Calculated properties

crystal	symmetry	system	theory	remark	net moment [μB/atom]	lab value
InCoMn2N	#123	(001) biaxial strain, ε = -1%	DFT-r2SCAN	doubtful: the result may owe much to the strain of another method's geometry	1.28	-
InRh2Mn	#123	biaxially strained by +2% in the (001) plane, cell otherwise fixed	AM05	-	1.12	-
InNi3	#221	+4.5% shear, axes [001] and [110]	DFT-HSE06	-	0.35	-
Fe2Lu	#227	-	r²SCAN+rVV10	-	1.18	saturation moment per atom = 1 μB (upper end of the range 2.85-3.00 quoted from two earlier measurements)
Al6MnBa	#123	-	DFT-HSE06	doubtful: it relaxed to a cell whose proportions differ from the given one's by over 8%	0.54	-
MnNa2F6	#162	ferromagnetic configuration	WC	-	0.33	-
Al4Y3GdO12	#6	at the lattice parameters of GdY3Sc4O12	HISS	-	0.35	-
Al2Co4FeW	#166	-	LAK	-	1.00	-
Gd3Pb7	Cmmm	on the lattice of Gd3Sn7	DFT-PBEsol	-	2.10	-
Ag2MnSiSSe3	Cm	-	DFT-HSE06	-	0.62	-
TaSm6O12	#148	-	DFT-r2SCAN	-	1.53	-
AuMo2Se4	#227	-	r²SCAN+rVV10	not the ground state	0.71	-
AlTiS3	#62	-	SOGGA	-	0.20	-
NiFe3Cu4	#115	-	DFT-PBEsol	-	1.05	-
Al2Pd5U	#139	-	HISS	-	0.26	-
Ta2Mn3Al	P4/mmm	-3.6% biaxial strain in the (110) plane	DFT-PBEsol	-	0.26	-